Simulation summary

With r2SCAN, we obtain for EuIrGe3 [I4mm] a net magnetic moment of 0.00 μB/atom. Experimentally, it has a saturation moment per atom of 1.4 μB (single crystal, in a saturating field, high-field magnetization). Calculations on Mg6Co2In [Immm] with r2SCAN yield an electrons per atom (filled shells, Co 3d) of 8.1, a band centre from the Fermi level (filled shells, Co 3d) of -1.94 eV, an electrons per atom (filled shells, In 5s) of 1.7, a band centre from the Fermi level (filled shells, In 5s) of -5.96 eV, an electrons per atom (filled shells, In 5p) of 3.7 and a band centre from the Fermi level (filled shells, In 5p) of -2.64 eV. Calculations on Pd2P [Pnma] with r2SCAN yield a unscreened plasma energy of free electrons of 3.96 eV, a least unscreened plasma energy over polarisations of 3.83 eV, a lowest plasmon of 18.61 eV, a plasmonic quality −ε1/ε2 at 633 nm of 0.16, a sunlight absorbed by an opaque piece of 43 % and a daylight through a 10 nm film of 27 %. Calculations on Ni2PdSe2 [I4/mmm] with HSE06 yield a theoretical band gap of 0.00 eV. Calculations on BaMg2Pt2 [I4/mmm] with r2SCAN yield a mean Bader charge (Ba) of 1.26 e, a mean Bader charge (Mg) of 1.51 e and a mean Bader charge (Pt) of -2.14 e. With r2SCAN, we obtain for Sr3Rh7Ga2 [R-3m] a resistivity times mean free path along worst axis of 43.0 ×10⁻¹⁶ Ω m². Calculations on CaAgP3O9 [P-1] with r2SCAN yield a theoretical least direct gap slope with log volume of -0.95 eV and a hydrostatic bulk modulus of 62.2 GPa. Calculations on M-europium orthotantalate with r2SCAN yield a bulk over shear modulus of 2.10, a longitudinal sound speed of 5.31 km/s, a transverse sound speed of 2.87 km/s, a mean sound speed of 3.20 km/s, a Debye temperature of 408 K and a minimum lattice thermal conductivity of 1.1 W/(m K). Calculations on TaVIr2Ge2 [Pm] with r2SCAN yield a mean Bader basin volume (Ta) of 14.0 Å³, a mean Bader basin volume (V) of 10.6 Å³, a mean Bader basin volume (Ir) of 22.6 Å³ and a mean Bader basin volume (Ge) of 16.3 Å³. Calculations on Rb3P2Br9 [P-3m1] with HSE06 yield a theoretical band gap of 2.04 eV. Calculations on RbNaPtP2 [Cmcm] with r2SCAN yield a mean Bader basin volume (Rb) of 27.1 Å³, a mean Bader basin volume (Na) of 10.2 Å³, a mean Bader basin volume (Pt) of 24.6 Å³ and a mean Bader basin volume (P) of 29.2 Å³. With r2SCAN, we obtain for La3AgSn [C2/m] a states at the Fermi level per eV per atom of its element (La 5d) of 0.99, a states at the Fermi level per eV per atom of its element (La 4f) of 0.10, a states at the Fermi level per eV per atom of its element (Ag 4d) of 0.051, a states at the Fermi level per eV per atom of its element (Sn 5s) of 0.020 and a states at the Fermi level per eV per atom of its element (Sn 5p) of 0.26. With r2SCAN, we obtain for MgPdIn4 [I4/mcm] a states at the Fermi level of 0.40 per eV per atom. With r2SCAN, we obtain for CaZn4 [I4/mmm] a unscreened plasma energy of free electrons of 6.25 eV, a least unscreened plasma energy over polarisations of 6.13 eV, a lowest plasmon of 12.08 eV, a plasmonic quality −ε1/ε2 at 633 nm of 0.74, a sunlight absorbed by an opaque piece of 27 % and a daylight through a 10 nm film of 17 %. With r2SCAN+U, we obtain for SrPb2CrF8 [P-1] a volume of 16.2 Å³/atom. With r2SCAN+U, we obtain for Na2Cu2Si4O11 [P-1] a mean Bader basin volume (Na) of 8.9 Å³, a mean Bader basin volume (Cu) of 11.1 Å³, a mean Bader basin volume (Si) of 2.8 Å³ and a mean Bader basin volume (O) of 16.6 Å³. Calculations on CaLa2P [R-3m] with r2SCAN+rVV10 yield a states at the Fermi level per eV per atom of its element (Ca 3d) of 0.40, a states at the Fermi level per eV per atom of its element (La 5d) of 0.38, a states at the Fermi level per eV per atom of its element (La 4f) of 0.036 and a states at the Fermi level per eV per atom of its element (P 3p) of 0.043. Calculations on Cs2TiIBr5 [I4mm] with r2SCAN+rVV10 shifted to the HSE06 gap yield a theoretical onset above band gap of 0.07 eV, an onset of direct absorption at 10 per μm of 2.55 eV, a direct absorption at 589 nm of 0.00 per μm and an efficiency of an ideal solar cell 0.5 μm thick by direct absorption of 17.4 %. Calculations on C16H18FN [C2] with r2SCAN+rVV10 yield a distance to the next valence band of 0.10 eV. Calculations on SrMn2AsP [I4mm] with r2SCAN + spin-orbit coupling yield a magnetic anisotropy constant of 0.45 MJ/m³ and a magnetic anisotropy energy of 0.15 meV per magnetic atom. Calculations on PtCdSn [R-3m] with r2SCAN yield a formation energy of -0.45 eV/atom. With r2SCAN, we obtain for erbium monosilicide [Pnma] a plasma frequency of 3.80 eV, a rms Fermi velocity of 5.24 ×10⁵ m/s, a resistivity times mean free path of 18.3 ×10⁻¹⁶ Ω m², a lowest plasma frequency of 2.47 eV, a highest plasma frequency of 5.41 eV and a resistivity times mean free path along best axis of 9.18 ×10⁻¹⁶ Ω m². Calculations on Li2MgPuSe4 [P2/m] with r2SCAN shifted to the HSE06 gap yield a refractive index at 589 nm (at 47° from c) of 2.64, a refractive index at 589 nm (at 28° from a) of 2.88 and a refractive index at 589 nm (along b) of 2.97. With r2SCAN+U, we obtain for perovskite rubidium manganese fluoride a shear modulus of 33.7 GPa, a Young's modulus of 87.0 GPa, a Poisson ratio of 0.29, a density of 4.29 g/cm³, a hydrostatic bulk modulus of 69.2 GPa and a universal anisotropy index of 0.09. As measured, it has a shear modulus of 34.1 GPa (perovskite (cubic), 295 K, Hill average from single-crystal constants, ultrasonic pulse), a Poisson's ratio of 0.283 (cubic perovskite, 295 K, Hill average of single-crystal elastic constants, ultrasonic pulse), a density of 4.317 g/cm³ (cubic perovskite, 300 K, X-ray density) and a bulk modulus of 67 GPa (from the measured elastic constants of Rousseau et al. 1974). With r2SCAN, we obtain for Y5Sn3Se [P63/mcm] a nearest neighbours (Y–Se) of 2.85 Å and a nearest neighbours (Y–Sn) of 3.16 Å. Calculations on Ce2CoTiS5 [Cmc21] with r2SCAN yield a formation energy of -1.84 eV/atom. Calculations on Ca2MnAu4Ga3 [P-4m2] with r2SCAN yield a net magnetic moment of 0.00 μB/atom. With r2SCAN, we obtain for ScHf2Sb [Cmcm] a wavelength (dip in reflectance) of 520 nm and a reflectance (dip in reflectance) of 41 %. Calculations on CaTiO3 [Cmcm] with r2SCAN yield a field gradient Vzz (Ti) of -0.31 ×10²¹ V/m², a field gradient's asymmetry (Ti) of 0.54, a quadrupole coupling size (Ti) of 1.84 MHz and a highest NQR line (Ti) of 0.382 MHz. Calculations on Tl3IBr2 [P-3m1] with r2SCAN+rVV10 shifted to the HSE06 gap yield a theoretical onset above band gap of 0.06 eV, an onset of direct absorption at 10 per μm of 3.58 eV, a direct absorption at 589 nm of 0.00 per μm and an efficiency of an ideal solar cell 0.5 μm thick by direct absorption of 8.4 %. With r2SCAN, we obtain for CaOs4Si2 [Cmmm] a states at the Fermi level per eV per atom of its element (Ca 3d) of 0.088, a states at the Fermi level per eV per atom of its element (Os 5d) of 0.22 and a states at the Fermi level per eV per atom of its element (Si 3p) of 0.057. Calculations on Rb3KTc2O8 [P-3m1] with HSE06 yield a theoretical band gap of 1.54 eV.